Calculated properties

Q: What does r2SCAN meta-GGA give for the (10-11) surface of FeNi (R-3m) (slab thickness = 8.5 Å)?
A: The N(E) within ~0.2 eV of E_F is 0.803 states/eV per atom, the spin polarisation near the Fermi level is -66.78 % and the maximum local spin moment is 2.968 Bohr magnetons.

Q: What does r2SCAN meta-GGA give for Sn at the P position in Cd2BaP2 (P-3m1) (site fraction 1/12)?
A: The cell length a is 4.449 angstrom, the cell length c is 7.676 angstrom, the average distance from the dopant site to its 4 nearest neighbors is 2.831 angstrom and the relative change in volume per atom is 2.222 %.

Task: estimate the DFT (PBEsol) result for neutral Cu in an interstitial position in chromium(II,III) fluoride (C2/c) (28 atoms/cell).
Answer: net μ_spin per cell 29 Bohr magnetons and maximum local spin moment 2.959 Bohr magnetons

Task: estimate the DFT (PBE) result for the (100) surface of ordered Hf0.5Ti0.5O2 (C2/m) (slab thickness = 5.1 Å).
Answer: surface energy γ 0.9 J/m²

Q: What does DFT-LDA give for MoTaN2 (P-3m1)?
A: The softest optical mode frequency at q = 0 (negative if unstable) is 176.9 cm⁻¹.

Task: estimate the HSE06 hybrid DFT result for the (110) surface of ordered Sc0.5Al0.5N (P4/mmm) (slab thickness = 6.5 Å).
Answer: theoretical minimum direct band gap 2.248 eV

Task: estimate the PBE+D3(BJ) result for S at the I position (site 3 of 4) in InAgI4 (P-3m1) (site fraction 1/24).
Answer: cell length a 4.188 angstrom, cell length c 25.89 angstrom, average distance from the dopant site to its 3 nearest neighbors 2.599 angstrom and relative change in volume per atom -1.698 %

Q: What does EAM (force field) give for the (100) surface of TiW2 (C2/m) (3.9 Å film)?
A: The surface energy γ is 2.3 J/m².

Q: What does PET-OMAD-S (machine-learned potential) give for B1 zirconium mononitride?
A: The enthalpy of formation is -2.0 eV per atom.
In the lab, it shows a formation enthalpy of -365.3 kJ/mol (298 K, NIST-JANAF thermochemical tables).

Q: What does DFT (PBEsol) give for neutral antisite Hf on the Zr sublattice in Zr2HfCN2 (P-3m1) (24 atoms/cell)?
A: The N(E) within ~0.4 eV of E_F is 0.289 states/eV per atom.

Q: What does DFT (PBE) give for a sheet of MnPTe3?
A: The mean nearest-neighbour distance is 2.523 angstrom, the vertical height h between the lowest and highest atoms is 3.543 angstrom, the cell length a is 6.807 angstrom and the mean separation ⟨d⟩ between manganese and its 6 closest neighbors is 2.820 angstrom.

Task: estimate the DFT (PBE) result for Ag substituting for Tl in TlIn (R-3m) (1 in 16).
Answer: cell length a 3.443 angstrom, cell length c 16.96 angstrom, average distance from the dopant site to its 12 nearest neighbors 3.358 angstrom and relative change in volume per atom -1.790 %

Q: What does MACE-MPA-0 (machine-learned potential) give for the (11-20) surface of NiCoMn (P3m1) (slab thickness = 4.9 Å)?
A: The surface energy γ is 2.3 J/m².

Q: What does DFT-LDA give for ordered BaZn0.25Cd0.75OSe (Pm) (remark: doubtful: it includes the strain energy of another functional's geometry)?
A: The excess enthalpy over a mechanical mixture of Pm BaZnOSe and Pm BaCdOSe is 3.461 meV/atom.

Task: estimate the DFT (PBE) result for a neutral vacant As site in ordered InSb0.75As0.25 (P-43m) (32-atom cell, μ_i = μ_i(pure element)).
Answer: defect formation energy 2.4 eV

Task: estimate the DFT (PBEsol) result for the (11-20) surface of CdPb4STe4 (R3m) (slab thickness = 4.4 Å).
Answer: CBM depth below vacuum 3.7 eV